{"compound": "Li4SCl2", "space_group": "R-3m", "method": "r²SCAN", "E_f [eV/atom]": -1.80}
{"compound": "CaFe2P2", "space_group": "I4/mmm", "method": "r²SCAN", "largest local moment [μ_B]": 2.21, "spontaneous magnetization [T]": 0.00, "magnitude of the spin polarization at the Fermi level [%]": 0.0, "energetic preference for ferromagnetism over the lowest-lying alternative ordering [meV per magnetic atom]": -62}
{"compound": "Au3PbGe", "space_group": "P4mm", "method": "PBE", "magnetic moment [μB/atom]": 0.00}
{"compound": "BiBr3", "space_group": "Cmcm", "method": "r2SCAN+D4", "electron effective mass m* [mₑ]": 0.46}
{"compound": "Tl2AgCuS2", "space_group": "P21/c", "method": "r²SCAN", "volume per atom [A^3/atom]": 26.0}
{"compound": "Sc2Ir3AgCd2", "space_group": "P4/mmm", "method": "r²SCAN", "D_calc [g/cm3]": 12.14, "ΔE vs. competing phases [meV atom⁻¹]": 80, "atomisation energy per atom [eV/atom]": 4.84, "density of states at the Fermi energy [per eV per atom]": 0.34}
{"compound": "Hf2Cu", "space_group": "I4/mcm", "method": "r²SCAN", "E_f [eV/atom]": -0.09}
{"compound": "Li2CdTiO4", "space_group": "I-42m", "method": "r²SCAN", "maximum electromechanical coupling coefficient k_t² [%]": 4.0, "maximum longitudinal piezoelectric strain coefficient [pC/N]": 7.5, "maximum longitudinal piezoelectric stress coefficient [C/m²]": 0.67, "largest thin-film transverse piezoelectric coefficient e31,f [C/m²]": 0.87, "maximum longitudinal piezoelectric voltage coefficient [mV m/N]": 91.3, "max. harvester FoM e31,f²/ε [GPa]": 10.9}
{"compound": "BaBeCl4", "space_group": "I41/a", "method": "r²SCAN", "volume per atom [A^3/atom]": 25.6}
{"compound": "BaTa3Te3", "space_group": "P63/m", "method": "PBE", "volume per atom [A^3/atom]": 28.2}
{"compound": "1T'-TaTe2", "space_group": "C2/m", "experiment": "plasma energy 2.83 eV (in the basal plane, 300 K, ab-plane reflectance)", "method": "r2SCAN+rVV10, from the optical spectrum", "free-carrier plasma energy [eV]": 2.30}
{"compound": "Na2TaWO6", "space_group": "P4/mmm", "method": "r2SCAN+rVV10", "lowest plasma energy E_p over electric-field directions [eV]": 3.89, "solar absorptance of a flat surface [%]": 51, "plasmonic FOM (−Re ε/Im ε) at 633 nm": 0.00, "reflectance (633 nm) [%]": 5}